Comparing methods with experiment: formation energy

quartz-type AlAsO4: calculated: r²SCAN+D4 -2.205 eV/atom; SevenNet-0+D3(BJ) (machine-learned potential) -2.026 eV/atom; r2SCAN meta-GGA -2.175 eV/atom; r²SCAN+rVV10 -2.206 eV/atom; DFT (PBE) -1.968 eV/atom; MACE-MPA-0+D3(BJ) (machine-learned potential) -2.163 eV/atom; DFT-LDA -2.115 eV/atom; DFT (PBEsol) -2.016 eV/atom | experiment: -1431.1 kJ/mol, or -2.4721 eV/atom (formation enthalpy, 298.15 K)
Cs2NaPuCl6 (Fm-3m): calculated: r²SCAN+U -2.367 eV/atom | experiment: -548 kcal/mol, or -2.38 eV/atom (formation enthalpy, 298 K); -2294.2 kJ/mol, or -2.3778 eV/atom (formation enthalpy, single crystal, 298.15 K); -2292 kJ/mol, or -2.376 eV/atom (formation enthalpy, ideal cryolite (elpasolite), cubic, single crystal, 298 K, solution calorimetry with thermochemical cycle)
fluorite PuO2: calculated: r²SCAN+U -3.613 eV/atom; r2SCAN meta-GGA -3.581 eV/atom | experiment: -252.35 kcal/mol, or -3.6477 eV/atom (formation enthalpy, 298 K, combustion calorimetry); -1056 kJ/mol, or -3.648 eV per atom (formation enthalpy, at 298 K, by calorimetry); -1050 kJ/mol, or -3.628 eV/atom (formation enthalpy, 298 K)
CuCl (F-43m): calculated: B3LYP -0.712 eV/atom | experiment: -136 kJ/mol, or -0.705 eV/atom (formation enthalpy, cubic); -135 kJ/mol, or -0.7 eV/atom (formation enthalpy, 298 K)
VO2 (P21/c): calculated: r2SCAN meta-GGA -2.607 eV/atom; SCAN -2.649 eV/atom; r²SCAN+U -2.448 eV/atom; r²SCANh -2.692 eV/atom; HSE06 hybrid DFT -2.587 eV/atom; DFT (PBE) -2.274 eV/atom; r²SCAN+rVV10 -2.646 eV/atom; DFT (PBEsol) -2.393 eV/atom | experiment: -718 kJ/mol, or -2.48 eV/atom (formation enthalpy, distorted TiO2 type); -342 kcal/mol for V2O4, or -2.47 eV/atom (formation enthalpy, 298 K); -715.94 kJ/mol, or -2.4734 eV/atom (formation enthalpy, 298 K); -344 kcal/mol for V2O4, or -2.49 eV/atom (formation enthalpy, 298 K)
CuSe (Cmcm): calculated: DFT (PBE) -0.128 eV/atom; PBE+D3(BJ) -0.071 eV/atom; r²SCAN+rVV10 -0.17 eV/atom; DFT (PBEsol) -0.111 eV/atom; r²SCAN+D3(BJ) -0.164 eV/atom; MACE-MPA-0 (machine-learned potential) -0.146 eV/atom; r2SCAN meta-GGA -0.189 eV/atom; rev-vdW-DF2 -0.119 eV/atom | experiment: -36.8 kJ/mol, or -0.1907 eV/atom (formation enthalpy, β, 298 K)
OsAl (Pm-3m): calculated: SevenNet-l3i5 (machine-learned potential) -0.417 eV/atom; r²SCAN-L -0.413 eV/atom; r²SCAN+rVV10 -0.42 eV/atom; optB88-vdW -0.376 eV/atom; DFT-LDA -0.391 eV/atom; r2SCAN meta-GGA -0.444 eV/atom; DFT (PBE) -0.368 eV/atom; DFT (PBEsol) -0.384 eV/atom | experiment: -77 kJ/mol, or -0.399 eV/atom (formation enthalpy, powder, direct synthesis calorimetry)
ZnO2 (Pa-3): calculated: MACE-MPA-0 (machine-learned potential) -0.891 eV/atom; r²SCANh -0.897 eV/atom; optPBE-vdW -0.948 eV/atom; WC -0.929 eV/atom; PBEsol+D3(BJ) -1.063 eV/atom; HSE06 hybrid DFT -0.777 eV/atom; r2SCAN meta-GGA -0.887 eV/atom; DFT (PBEsol) -0.834 eV/atom | experiment: -300 kJ/mol, or -1.04 eV/atom (formation enthalpy)
chalcopyrite AgInSe2 (I-42d): calculated: PET-OMat-S (machine-learned potential) -0.429 eV/atom; AM05 -0.392 eV/atom; PBE0 -0.567 eV/atom; optB86b-vdW -0.352 eV/atom; DFT (PBE) -0.424 eV/atom; RPBE -0.416 eV/atom; HSE06 hybrid DFT -0.557 eV/atom; DFT-LDA -0.351 eV/atom | experiment: -241.8 kJ/mol, or -0.6265 eV/atom (formation enthalpy)
ZnSiO3 (Pbca): calculated: r2SCAN meta-GGA -2.461 eV/atom; r²SCANh -2.497 eV/atom | experiment: -1232 kJ/mol, or -2.554 eV/atom (formation enthalpy, orthorhombic)
PdS2 (Pbca): calculated: DFT (PBEsol) -0.334 eV/atom; DFT-LDA -0.436 eV/atom; HSE06 hybrid DFT -0.402 eV/atom; PET-OMAD-S (machine-learned potential) -0.337 eV/atom; WC -0.377 eV/atom; PBE+D3(BJ) -0.371 eV/atom | experiment: -78 kJ/mol, or -0.27 eV per atom (formation enthalpy, give or take 0.044, at 298 K)
trigonal YOF: calculated: r²SCANh -4.245 eV/atom; r²SCAN+D4 -4.254 eV/atom; DFT (PBEsol) -3.977 eV/atom; DFT (PBE) -3.887 eV/atom; r²SCAN+rVV10 -4.266 eV/atom; HSE06+D3 -4.136 eV/atom; HSE06 hybrid DFT -4.049 eV/atom; r2SCAN meta-GGA -4.209 eV/atom | experiment: -1235 kJ/mol, or -4.266 eV/atom (formation enthalpy, powder, 298 K, oxide melt drop solution calorimetry)
LaNi3Cu2 (P6/mmm): calculated: DFT (PBEsol) -0.244 eV/atom; HSE06 hybrid DFT -0.18 eV/atom; optB86b-vdW -0.273 eV/atom; PET-OMat-S (machine-learned potential) -0.258 eV/atom; DFT-LDA -0.215 eV/atom; r2SCAN meta-GGA -0.216 eV/atom; MACE-MPA-0 (machine-learned potential) -0.261 eV/atom; r²SCAN+rVV10 -0.212 eV/atom | experiment: -128.3 kJ/mol, or -0.2216 eV/atom (formation enthalpy, 298 K)
Ba(N3)2 (P21/m): calculated: PET-OMat-S (machine-learned potential) -0.29 eV/atom; revPBE+D3 -0.194 eV/atom; r²SCANh -0.206 eV/atom; DFT (PBEsol) -0.27 eV/atom; HSE06 hybrid DFT -0.104 eV/atom; DFT-LDA -0.471 eV/atom; r2SCAN meta-GGA -0.235 eV/atom; DFT (PBE) -0.161 eV/atom | experiment: -22 kJ/mol, or -0.0326 eV/atom (formation enthalpy); -22.3 kJ/mol, or -0.033 eV/atom (formation enthalpy, 298.15 K)
rokühnite (FeCl2·2H2O): calculated: r²SCAN+rVV10 -1.121 eV/atom; r²SCAN+U+rVV10 -1.16 eV/atom | experiment: -955 kJ/mol for FeCl2(H2O)2, or -1.1 eV/atom (formation enthalpy, 298 K); -953.1 kJ/mol for FeCl2(H2O)2, or -1.098 eV/atom (formation enthalpy, 298 K); -956.5 kJ/mol for FeCl2(H2O)2, or -1.101 eV/atom (formation enthalpy, monoclinic, 298 K)
Nd2S3 (Pnma): calculated: r2SCAN meta-GGA -2.389 eV/atom; r²SCAN+rVV10 -2.427 eV/atom; HSE06+D3 -2.436 eV/atom | experiment: -1125.5 kJ/mol, or -2.333 eV/atom (formation enthalpy, orthorhombic, 298 K); -1191 kJ/mol, or -2.469 eV/atom (formation enthalpy, orthorhombic, 298 K)